## PbC4O4 (space group C2/m)
DD-r2SCANH with spin-orbit coupling results
calculated VBM–CBM gap: 3.65 eV

## monoclinic CaWO<sub>4</sub> (space group P2/c)
the Bethe-Salpeter equation (on r2SCAN's bands) results
Bethe-Salpeter binding energy E<sub>b</sub> of the first singlet exciton: 1.497 eV
splitting between the lowest singlet and the lowest bright exciton: 621 meV
offset above S<sub>1</sub> of the lowest singlet exciton that is not optically dark: 0.000 meV
first bright exciton's total oscillator strength: 0.78 per nm³
first bright exciton's oscillator strength in its most strongly absorbed polarisation: 2.3 per nm³
exciton singlet–triplet splitting: 241.5 meV

## perovskite DyCrO<sub>3</sub>
r2SCAN+U results
average electron effective mass: 1.33 mₑ

## Ag3AuI4 (space group P-42m)
r2SCAN+D4 results
magnetic moment per atom: 0.00 μB per atom

## orthorhombic Lu<sub>2</sub>ScSe<sub>4</sub> (space group Cmmm)
r2SCAN+rVV10, from the optical spectrum results
ω<sub>p</sub>,intra: 3.62 eV

## Cs2NiAs2 (space group Cmcm)
HSE06 hybrid DFT results
calculated VBM–CBM gap: 0.00 eV

## monoclinic PbSi<sub>5</sub>O<sub>12</sub> (space group C2/m)
r2SCAN meta-GGA results
hole effective mass in the heaviest direction: 2.17 mₑ
vertical energy spacing from the valence band edge to the next band below: 0.79 eV
smallest splitting between the lowest and next conduction bands near the conduction band minimum: 2.30 eV
closest approach in energy of the top valence band to the next lower band around the VBM: 0.61 eV
energy separation between the CBM and the opposite-spin conduction band edge: 0.00 eV
energy separation between the VBM and the opposite-spin valence band edge: 0.00 eV

## monoclinic Ba<sub>2</sub>CaTaO<sub>5</sub>(OH) (space group Cm)
DD-r2SCANH with spin-orbit coupling results
calculated VBM–CBM gap: 6.77 eV

## NaNbBr4Cl4 (space group P1), no spin
optB86b-vdW results
calculated minimum direct energy gap: 1.47 eV

## cubic LiMgPtSi (space group F-43m)
PBEsol with the coupling to phonons results
Sommerfeld coefficient: 4.08 mJ/(mol K²)

## orthorhombic CsGaSiO<sub>4</sub> (space group Pna2<sub>1</sub>)
r2SCAN meta-GGA results
high-frequency dielectric constant ε<sub>∞</sub>: 2.64
min ω<sub>opt</sub>(Γ): -21 1/cm
maximum phonon frequency ω<sub>max</sub> at Γ (with NAC): 1121 1/cm

## SiSe2 (space group I-42d)
r2SCAN meta-GGA results
formation energy per atom: -0.51 eV/atom
measured: SiSe2 (Ibam): formation enthalpy = -180 kJ/mol (298 K, thermochemical tables)

## cubic PaOs<sub>3</sub> (space group Pm-3m)
DFT (PBEsol) results
magnetic moment per atom: 0.00 μB per atom

## cubic HfRh<sub>2</sub>Be (space group Fm-3m)
r2SCAN meta-GGA results
magnetic moment per atom: 0.00 μB per atom

## tetragonal ScTa<sub>2</sub>C<sub>2</sub>N (space group P4/nmm)
r2SCAN+rVV10, from the Fermi surface results
average unscreened plasma frequency: 6.24 eV

## orthorhombic Zr<sub>3</sub>C<sub>2</sub> (space group Fddd)
a learned potential, quasi-harmonic to first order, on a structure that the potential relaxed and DFT didn't results
α<sub>c</sub> (300 K, MLIP): 5.0 ×10⁻⁶ K⁻¹